Compound	Space group	System	lab value	Functional	Remark	Result
Bi<sub>2</sub>Na<sub>2</sub>O<sub>2</sub>SSe	P4mm	under uniaxial strain of +0.75% in the [001] direction	-	DFT (r2SCAN)	without LO-TO splitting	highest zone-center phonon frequency 449 cm-1
SrZn2GaSi	I4mm	+0.8% uniaxial strain along [100]	-	MACE-MPA-0 (machine-learned potential)	-	energy relative to the unstrained cell 0.341 meV/atom; uniaxial stress, positive in tension 0.682 GPa
Cd<sub>2</sub>Mg<sub>2</sub>S<sub>3</sub>Se	Cm	-	-	DFT (r2SCAN)	-	formation energy -1.2 eV/atom
Y<sub>5</sub>Te	P4/mmm	-	-	DFT (r2SCAN)	-	lattice constant a 3.874 Å; lattice constant c 12.41 Å; density 5.099 g/cm³; mean distance to the nearest neighbour 3.382 Å
ZrTe	P4/nmm	+1.2% biaxial strain in the (001) plane	-	DFT (LDA)	-	lowest optical phonon at the zone centre (negative if imaginary) 60.22 cm⁻¹
LiLaOSe	P4/nmm	-	-	r2SCAN+D3(BJ)	-	mean electron effective mass 0.52 m_e
LuIn3O4F4	P1	-	-	DFT (PBEsol)	-	mean electron effective mass 0.30 m_e
HgNa<sub>2</sub>SiSSe<sub>3</sub>	Cm	-	-	mBJ	-	mean electron effective mass 0.28 m_e
GaInCs<sub>2</sub>Se<sub>4</sub>	C2	-	-	PBEsol+D3(BJ)	-	formation energy -0.9 eV/atom
NbZrHfTe<sub>6</sub>	P3m1	-	-	rVV10	-	volume 30 Å³/atom
SnPd<sub>5</sub>	C2/m	-	-	AM05	-	volume 15 Å³/atom
InRh<sub>2</sub>Fe	P4/mmm	-	-	DFT (PBEsol)	-	formation energy -0.2 eV/atom
InAgZr	P6<sub>3</sub>/mmc	-	-	HSE12s	without LO-TO splitting	highest zone-center phonon frequency 202 cm-1
Li<sub>3</sub>Cs<sub>3</sub>P<sub>2</sub>	R-3m	-	-	DFT (PBEsol)	-	formation energy -0.4 eV/atom
MoNb<sub>2</sub>O<sub>8</sub>	P1	-	-	DFT (r2SCAN)	without LO-TO splitting	highest zone-center phonon frequency 958 cm-1
Co4Ni5	I4/mmm	-	-	LDA+SOC	-	net magnetic moment 1.0 μB/atom
Ni<sub>5</sub>Pt	P-6m2	biaxially strained by -0.75% in the (0001) plane	-	DFT (LDA)	-	net magnetic moment 0.5 μB/atom
Sn<sub>4</sub>RuP<sub>4</sub>	P1	-	-	rev-vdW-DF2	-	mean electron effective mass 0.23 m_e
ZnMg<sub>7</sub>O<sub>8</sub>	Pmmm	-	-	DFT (PBEsol)	without LO-TO splitting	highest zone-center phonon frequency 607 cm-1
SnAgF<sub>6</sub>	P-1	-	-	hybrid DFT (HSE06)	-	density of states within about 0.2 eV of the Fermi level 0.410 states/eV per atom
GaSiO<sub>3</sub>	P-31m	-	-	hybrid DFT (HSE06)	-	mean electron effective mass 0.40 m_e
TiGeO<sub>4</sub>	I-4m2	-	-	DFT (PBEsol)	-	bulk modulus 193 GPa
VTaGe4	C2/m	-	-	hybrid DFT (HSE06)	-	density of states within about 0.2 eV of the Fermi level 0.284 states/eV per atom
coesite (silicon dioxide)	-	biaxially strained by -1% in the (010) plane	unstrained SiO2 (C2/c): volume = 11.45 Å³/atom (diffraction)	vdW-DF3-opt1	-	volume 11 Å³/atom